Simulation summary

DFT-r2SCAN gives orthorhombic MgP$_2$ [Pna2$_1$, No. 33] a volume of 23.1 Å³/atom.
r²SCAN+rVV10 gives monoclinic KNaAl$_2$Sb$_8$ [P2$_1$/m, No. 11] a volume of 31.6 Å³/atom.
r²SCAN+rVV10 predicts that rhombohedral Mg$_3$GeTe [R3m, No. 160] has a volume of 26.5 Å³/atom.
DFT-r2SCAN gives trigonal ZnIn$_4$Se$_5$ [P$\bar{3}$m1, No. 164] a volume of 29.5 Å³/atom.
DFT-HSE06 gives Pb5Cu2Se6 [C2/m] a volume of 26.3 Å³/atom.
r²SCAN+rVV10 gives hexagonal BiInSe$_2$ [P6$_3$/mmc, No. 194] a volume of 28.4 Å³/atom.
Experiment gives RuP4 (P-1) a volume of 15.44 Å³/atom (diffraction). DFT-r2SCAN predicts that monoclinic ruthenium tetraphosphide has a volume of 15.5 Å³/atom.
When MgBe2N2 (P-3m1) is measured, the volume is 7.70 Å³/atom (diffraction). DFT-HSE06 predicts that MgBe2N2 [P-3m1] has a volume of 7.5 Å³/atom.